Calculated properties

We ran DFT (PBE) on RuCoSi4 (R-3m) (at 12 GPa) and found that its a is 3.673 Å, its c-axis length is 20.24 Å, its crystal density is 5.737 g/cm3, its ⟨d_NN⟩ is 2.278 Å, its distance from cobalt to the closest atom in its first coordination shell is 2.230 Å and its maximum first-shell Co–neighbour separation r_max is 2.285 Å.
Experimentally, TiSO5 (Pnma) has a volume of 12.95 Å³/atom (298 K, diffraction). When TiSO5 (Pnma, #62) is calculated with DFT (PBE), the V/N is 14.1 Å3/atom.
Experiment gives Bi (R-3m) a volume of 35.39 Å³/atom (diffraction). When simple cubic Bi is calculated with DFT-LDA, the V/N is 32.7 Å3/atom.
We ran DFT (r2SCAN) on ordered W0.25Mo0.75O2 (P2/m, #10) and found that its mean distance d_avg of the 6 nearest atoms from the Mo site is 2.020 Å.
When ordered Sn0.25Ge0.125Si0.625 (Cm, #8) is calculated with GFN1-xTB (tight binding), the V/N is 24.3 Å3/atom.
We ran WC on a sheet of CdBrI (+0.8% biaxial strain in its plane) (remark: doubtful) and found that its ionisation energy is 6.50 eV.
Experiment gives MnCuO2 (P-1) an ordered moment of 3.03 μB (triclinic low-temperature crednerite (C-1 setting), for Mn, 4 K, neutron powder diffraction). We ran TPSS on MnCuO2 (P-1, #2) and found that its largest local magnetic moment (spin contribution) is 3.495 μB.
We ran PW91 on Pb2SnSe3 (P-3m1) (at 4 GPa) and found that its minimum optical phonon frequency ω_min at the Γ point (imaginary modes negative) is 54.26 1/cm.
We ran HSE06@PBE on AlInO3 (R3c, #161) (+2% biaxial strain in the (0001) plane, other dimensions held) and found that its calculated minimum vertical band gap is 3.773 eV.
We ran DFT (PBEsol) on GaZn3Ni3Sb (Amm2, #38) (at 4 GPa) and found that its maximum first-shell Ga–neighbour separation r_max is 2.818 Å and its relative volume variation is -2.926 %.
When Ni2PAsSe6 (Cm, #8) is calculated with rev-vdW-DF2, the formation energy from the elements is -0.14 eV per atom.
In experiments on MgF2 (P42/mnm), the volume is 10.88 Å³/atom (diffraction). When fluorite-type MgF2 (Fm-3m, #225) is calculated with r²SCAN+rVV10, the V/N is 9.7 Å3/atom.
We ran DFT (PBEsol) on ordered Ga2.5Al0.5NP2 (Cm, #8) (-2% uniaxial strain along [010]) and found that its strain energy is 3.475 meV per atom and its uniaxial stress σ (positive in tension) is -3.312 GPa.
We ran DFT-LDA on Cr2O3S3 (Cmm2) (on the lattice of Mo2O3S3) (remark: doubtful) and found that its electronic DOS in a window of about ±0.2 eV centered on the Fermi energy is 0.178 states/eV per atom.
When B2 RuTa is calculated with DFT-LDA (remark: without LO-TO splitting), the highest phonon wavenumber at q = 0 (without LO–TO splitting) is 141 1/cm.
We ran AM05 on Nb2TaZr2N5 (R3m, #160) (remark: doubtful: it includes the strain energy of another functional's geometry) and found that its formation energy from the elements is -1.39 eV per atom.